Computed values

| crystal | symmetry | functional | atomic volume [Å3/atom] | experimental value |
|---|---|---|---|---|
| MgAs4 | P41212 | r²SCAN | 23.4 | volume = 22.91 Å³/atom (diffraction) |